Simulation summary

According to r²SCAN+SOC, hexagonal HfN in P63/mmc, #194 has a density of states within about 0.4 eV of the Fermi energy of 0.134 states/eV per atom.
According to PET-MAD-S 1.6 (machine-learned potential), monoclinic Pt2GeSi2 in P21/m, #11 has a formation energy from the elements of -0.44 eV per atom.
According to r²SCAN+D3(BJ), a neutral yttrium vacancy defect in a sheet of YInI6 (32-atom cell) has an EA of 5.60 eV.
At the BLYP level, a neutral tellurium vacancy defect (next to 3 Cd and 1 Zn) in orthorhombic Cd3ZnSTe3 in Amm2, #38 (32-atom cell) shows a theoretical largest gap near EF of 0.907 eV and a theoretical gap between the highest occupied and lowest unoccupied levels of 0.907 eV.
According to DFT (PBEsol), a neutral copper vacancy defect (site 2 of 3) in monoclinic Cu3Si in C2/m, #12 (32-atom cell, Cu-rich) has an E_f of 0.80 eV.
At the DFT (PBEsol) level, LaCuAuGe2 in I-4m2 (remark: without LO-TO splitting) shows a highest-frequency Γ mode without LO–TO splitting of 246 cm^-1.
At the r2SCAN meta-GGA level, a monoclinic Ge2Bi2Se5(0 1 0) slab in Cm, #8 (5.7 Å film) shows an EA of 3.44 eV.
According to HSE06 hybrid DFT, an orthorhombic SrTeO4(0 0 1) slab in Pbcn, #60 (7.6 Å film) has an ionisation energy of 7.69 eV.
At the r2SCAN meta-GGA level, triclinic Nb7B6S in P-1, #2 (close pair) (remark: doubtful) shows a defect pairing energy (negative when pairing is favourable) of 0.048 eV.
According to r²SCANh+SOC, substitutional ruthenium on the sulfur site (3-fold site) in monoclinic Sb2AsS2 in C2/m, #12 (1 in 12) has a theoretical largest gap near EF of 0.590 eV and a theoretical gap between the highest occupied and lowest unoccupied levels of 0.590 eV.
According to r2SCAN meta-GGA, a neutral tellurium-on-selenium antisite (site 1 of 2) in trigonal PtSeTe in P-3m1, #164 (36-atom cell) has a density of states within about 0.4 eV of the Fermi energy of 0.334 states/eV per atom.
At the PET-OMat-S (machine-learned potential) level, a tetragonal Ti5Mn4Cu(1 1 0) slab in P4/mmm, #123 (8.4 Å film) shows a surface energy σ of 2.09 J m-2.
According to DFT (PBEsol), Rh2O3(II)-type Fe2O3 in Pbcn, #60 (remark: doubtful) has an average volume per atom of 8.2 Å3/atom. In the lab, Fe2O3 (R-3c) shows a volume of 10.06 Å³/atom (diffraction).
At the PET-OMAD-S (machine-learned potential) level, orthorhombic-I HfO2 shows an average volume per atom of 10.8 Å3/atom. As measured, HfO2 (Pbca) has a volume of 11.04 Å³/atom (diffraction).
According to HSE06 hybrid DFT, substitutional phosphorus on the selenium site (next to 4 Hg) in trigonal Hg2ZnSe3 in P3m1, #156 (1 in 12) has a substitutional energy of 1.55 eV.
At the PET-OMAD-S (machine-learned potential) level, a neutral silicon vacancy defect (next to 1 Ge, 4 Si, 1 Ta and 4 W) in tetragonal TaWGeSi3 in P4mm, #99 (24-atom cell, from the pure elements) shows an E_f of 2.89 eV.